BaVO2(AsO4) (P21/c, monoclinic); DFT (r2SCAN); centre of the most intense infrared absorption band 749 1/cm; infrared intensity IIR of the strongest IR-active phonon 934 km/mol; total IR intensity 6708 km/mol; highest polar longitudinal optical phonon frequency 993 1/cm
PdGeS (Pca21, orthorhombic); DFT (r2SCAN); static k value 29.2
Sr6Ta2O11 (P1, triclinic); DFT (r2SCAN); formation enthalpy -3.22 eV atom⁻¹
zinc-blende silver(I) iodide; r2SCAN and r2SCAN+rVV10; ε∞ 4.71; ionic contribution to the dielectric constant 1.64; index of refraction 2.17; birefringence 0.000; reflectivity below the band gap 0.136; optical polarizability 9.14 Å³ per formula unit [measured: electronic permittivity = 4.9 (zincblende), refractive index = 2.22 (sphalerite, at 589 nm); AgI (iodyrite, P63mc): size of the birefringence = 0.01 (single crystal, at 589 nm)]
Bi3AsS6 (Cmc21, orthorhombic); r2SCAN and r2SCAN+rVV10; static k value 41.1
AgPdO2 (P2/m, monoclinic), negative charge carriers (e⁻); HSE06 with spin–orbit coupling; (PF/τ)_max (300 K) 12 ×10¹⁰ W/(m K² s); (PF/τ)_max (600 K) 28 ×10¹⁰ W/(m K² s); (PF/τ)_max (900 K) 48 ×10¹⁰ W/(m K² s)
CaFeOS (P63mc, hexagonal); DFT (r2SCAN); V/N 17.0 Å^3/atom [measured: volume = 17.29 Å³/atom (293 K, diffraction)]
Zn2GeSiN4 (I-4, tetragonal); DFT (r2SCAN); root mean square atomic displacement (N, ∥ c, 298 K) 0.063 Å; u_rms of N perpendicular to c at 298 K 0.061 Å